1. SnBeSb2, (110) thin film, thickness: approx. 11 Å, indexing: ordered cell, substitution: As for outermost Sb: r²SCAN calculated bandgap energy 0.2 eV
2. Cd2OSe(110) surface (I-42d), 3.9 Å slab: HSE calculated bandgap energy 2.9 eV
3. Ga2Co3Mn (Cmmm): HSE calculated bandgap energy 0.0 eV
4. Bi2RhCa(100) surface (P4/nmm), 6.8 Å slab: r2SCAN+SOC calculated bandgap energy 0.0 eV
5. Ni3Mg2As(10-10) surface (P63/mmc), 12.9 Å slab: HSE calculated bandgap energy 0.0 eV
6. BaN6 (P21/m), (010) surface, 10.8 Å film: HISS calculated bandgap energy 5.5 eV
7. In5NiRh4(110) surface (P4/mmm), 4.4 Å slab: r2SCAN+rVV10 calculated bandgap energy 0.0 eV
8. CuRb2Cl2Br2(001) surface (Cmce), 3.6 Å slab: HSE calculated bandgap energy 2.7 eV; vs experiment: bulk CuRb2Cl2Br2 (Cmce): optical gap 1.88 eV (powder, called the band gap by the source)
9. Zn2BaSb2(010) surface (Pnma), 4.5 Å slab: HSE calculated bandgap energy 1.5 eV
10. Ni3Nb2Si (P63/mmc): HSE calculated bandgap energy 0.0 eV
11. ZrMg2O4(010) surface (C2/m), 5.0 Å slab: HISS+SOC calculated bandgap energy 2.8 eV
12. VKCl6 (Imm2): HSE12 calculated bandgap energy 2.2 eV
13. ordered Cd0.5Zn0.5S(110) surface (Pna21), 10.3 Å slab: WC calculated bandgap energy 1.5 eV
14. NiRu2(001) surface (Cmcm), 6.3 Å slab: r²SCAN calculated bandgap energy 0.0 eV
15. Au3TlO6 (C2/m), nanosheet, 2L: HSE06+D3 calculated bandgap energy 2.9 eV
16. ordered MgS0.5Se0.5(110) surface (I-42d), 12.3 Å slab: PBEsol+D3(BJ) calculated bandgap energy 3.0 eV
17. Ag4SbSe4 (C2/m), (110) surface, 11.0 Å film: HSE calculated bandgap energy 0.0 eV
18. Ga4N2PAs (Cm), (010) surface, 3.5 Å film: r²SCAN calculated bandgap energy 2.5 eV
19. VTe4(100) surface (P4/mcc), 6.4 Å slab: HISS+SOC calculated bandgap energy 0.0 eV
20. CuAg5Au6(001) surface (Immm), 6.1 Å slab: GGA-PBEsol calculated bandgap energy 0.0 eV
21. CoIr2 (C2/m): PBEsol+SOC calculated bandgap energy 0.0 eV
22. BiScSr2O6(11-20) surface (R-3), 5.8 Å slab: HSEsol calculated bandgap energy 3.0 eV
23. Pb4TeSO10 (Cm): GGA-PBEsol calculated bandgap energy 1.4 eV
24. CaCl2-type PtO2(110) surface, 15.9 Å slab: LDA calculated bandgap energy 0.0 eV; vs experiment: PtO2 (P-3m1): band gap 1.8 eV (nanostructure, quoted from Jin et al.)
25. ordered BaMg0.75Zn0.25Ge (Imm2): r2SCAN+D3(BJ)-ATM calculated bandgap energy 0.0 eV
26. PdCs2H2(001) surface (Pnnm), 16.3 Å slab: LDA calculated bandgap energy 1.7 eV
27. PtPd2Ti3Ge2Si (Amm2): HSE12s calculated bandgap energy 0.0 eV
28. Ca2RaAs2 (P-3m1): HISS+SOC calculated bandgap energy 2.3 eV
29. InBr2(001) surface (Pnna), 15.5 Å slab: GGA-PBEsol calculated bandgap energy 2.1 eV
30. SnGe5 (P21/m): r²SCAN calculated bandgap energy 0.0 eV
31. Al2PtBa2 (R-3m): r²SCAN calculated bandgap energy 0.0 eV
32. Ruddlesden-Popper SnSr2O4 (I4/mmm): PBEsol0 calculated bandgap energy 5.1 eV; vs experiment: SnSr2O4 (Cmce): optical gap 4.6 eV (roughly, at an unstated temperature, by optical absorption)